Calculated properties

Calculations on V₂Nb₄K₂Rb₂O₁₇ [P-3m1, no. 164] with r2SCAN+rVV10 yield a bulk modulus K of 70 GPa.
With r2SCAN+U, we obtain for Al₃Fe₂Y₃O₁₂ garnet a largest atomic magnetic moment of 4.06 μ_B, a μ_0M_s of 0.00 T and an energetic preference for ferromagnetism over the lowest-lying alternative ordering of -9 meV per magnetic atom.
Calculations on Mn₂O₅S [I4₁/amd, no. 141] with r2SCAN+U yield a crystal density of 3.73 g/cm3 and a ΔE vs. competing phases of 57 meV per atom.
Calculations on indium bromide (InBr) [Cmcm, no. 63] with r2SCAN meta-GGA yield a V/N of 33 Å^3/atom. Experiment gives InBr (Cmcm) a volume of 32.67 Å³/atom (diffraction).
With r2SCAN+rVV10, we obtain for MgEuPBr [R-3m, no. 166] (remark: the magnetic order is undecided) a largest atomic magnetic moment of 6.84 μ_B, a μ_0M_s of 0.76 T and an energetic preference for ferromagnetism over the lowest-lying alternative ordering of 0.0 meV per magnetic atom.
With G0W0 with the Bethe-Salpeter equation (from r2SCAN), we obtain for Li5AgS3 [Imm2] a computed G0W0+BSE optical gap of 3.89 eV, a lowest direct exciton energy (G0W0+BSE) of 3.89 eV and a computed excitonic binding energy entering the optical bandgap of 0.34 eV.
Calculations on LiLaS2 [P3m1] with r2SCAN meta-GGA yield a net magnetic moment μ of 0.0 μB per atom.
With r2SCAN+rVV10, we obtain for iron vanadium oxide (FeVO₃) [P6₃/mmc, no. 194] a crystal density of 4.97 g/cm3, a ΔE vs. competing phases of 143 meV per atom, an atomization energy per atom of 5.78 eV per atom and a D(EF) of 0.43 per eV per atom.
Calculations on matlockite-type EuIF with r2SCAN+rVV10 yield a bulk modulus K of 25 GPa.
With r2SCAN+U, we obtain for Mn₂TeO₆ [P2, no. 3] a net magnetic moment μ of 0.9 μB per atom.
Calculations on rhombohedral BiFeO3 [R3c] (transition: Néel) with r2SCAN linear response, mean field yield a Néel temperature in the mean-field approximation (linear response) of 903 K.
With r2SCAN meta-GGA, we obtain for ordered Na₀.₅Li₀.₅LaO₂ [I-4m2, no. 119] a V/N of 16 Å^3/atom.
Calculations on cobalt indium selenide (Co₂InSe₄) [P-42m, no. 111] with r2SCAN meta-GGA yield a V/N of 25 Å^3/atom.
Calculations on vanadium rhenium chloride (VReCl₆) [P-31c, no. 163] with r2SCAN+U+rVV10 yield a V/N of 23 Å^3/atom.
With r2SCAN meta-GGA, we obtain for Mn₃Li₄GeP₂ [P4mm, no. 99] a maximal altermagnetic spin-splitting energy of 0.53 eV, an average altermagnetic (AM) splitting of opposite-spin bands of 0.103 eV and an energy of the lowest non-altermagnetic order relative to the lowest altermagnetic order of -0.8 meV per magnetic atom.
With r2SCAN+rVV10, we obtain for orthorhombic CsPbBr3 [Pnma] a V/N of 39 Å^3/atom. Experimentally, it has a volume of 39.83 Å³/atom (diffraction).
With r2SCAN meta-GGA, we obtain for LiBeB [P21/m] a ΔHf of -0.1 eV per atom.
Calculations on MgCu2-type Al₂Ho with r2SCAN, Reuss's bound at 300 K yield a BR (300 K, r2SCAN) of 84.7 GPa.
With GW (G₀W₀@r2SCAN), we obtain for CsCl-type NaF a computed bandgap energy of 11.6 eV. As measured, NaF (Fm-3m) has a band gap of 11.5 eV (approximate value).
Calculations on ReNi2Ir [Pmmn] with r2SCAN meta-GGA yield a bulk modulus K of 308 GPa.
Calculations on V4Al [I4/mmm] (no spin) with r2SCAN meta-GGA yield a shear modulus of 46 GPa and an elastic modulus (E) of 127 GPa.
With DFT (PBE), we obtain for MnBO3 [R-3] a ΔHf of -2.0 eV per atom.
With r2SCAN linear response, Monte Carlo, we obtain for Ta3MnFe2 [P4/mmm] (transition: Curie) a TC (linear response) of 415 K.
Calculations on the Sc-Ru-Sn compound ScRuSn [P-62m, no. 189] with r2SCAN meta-GGA yield a shear modulus of 47 GPa and an elastic modulus (E) of 126 GPa.